With DFT-PBE, we obtain for a (0 0 1)-oriented HfTa2C3 surface (I4/mmm, tetragonal) (20.2 Å thick layer) a theoretical band-gap energy of 0.00 eV.
With PBE+D4, we obtain for S (P3_121, trigonal) an average volume per atom of 23.0 Å^3/atom. Measurements on S (Fddd) find a volume of 25.76 Å³/atom (298 K, diffraction).
With DFT-PBE, we obtain for Cu3Au-type Ag3Au a lattice constant a of 4.144 angstrom, a mass density of 12.15 g/cm³, an average nearest-neighbor distance of 2.930 angstrom and a shortest interatomic distance of 2.930 angstrom.
With AM05, we obtain for ZrTiN2 (P4/mmm, tetragonal) a density of states within about 0.4 eV of the Fermi energy of 0.428 states/eV per atom.
Calculations on a neutral In vacancy in Sc2InAl2N5 (R3m) (40-atom cell) with DFT-PBEsol yield a mean outward NN displacement Δr around the defect of 0.079 angstrom and a largest displacement of a host atom of 0.114 angstrom.
With DFT-PBE, we obtain for neutral antisite Li on the Ti sublattice (LiTi) in LiTi2O4 (I4_1/amd, tetragonal) (28-atom supercell, referenced to the pure elements) (remark: doubtful: it includes the strain energy of another functional's geometry) a defect formation energy of 0.69 eV.
Calculations on Cd5Hg2ZnSe8 (Cm, monoclinic) with PET-OMat-S (machine-learned potential) yield a ΔEf of -0.52 eV per atom.
Calculations on Pd2Ni3 (C2/m) with DFT-PBEsol yield a magnetization M of 0.55 Bohr magnetons per atom.
Calculations on a (1 0 0)-oriented Si5CGe4 surface (Imm2, orthorhombic) (5.6 Å thick layer) with DFT-PBE yield a workfunction of 4.53 eV.
Calculations on a (10-10)-oriented hexagonal close-packed Mg surface (11.0 Å thick layer) with DFT-PBEsol yield an average nearest-neighbor distance of 3.104 angstrom, a distance between the top and bottom atomic planes of the slab of 8.896 angstrom and a shortest interatomic distance of 3.101 angstrom.
Calculations on Li4SrN2 (I4_1/amd, tetragonal) with MACE-MPA-0+D3(BJ) (machine-learned potential) yield a lowest Γ-point phonon frequency excluding acoustic modes (imaginary reported as negative) of 67.13 1/cm.
With SCAN, we obtain for a two-dimensional structure of α-SnSe (2 ML) an ionization potential of 4.49 eV. When SnSe (orthorhombic (GeS-type, Pnma)) is measured, the ionisation energy is 4.92 eV ((100) face, XPS secondary cut-off).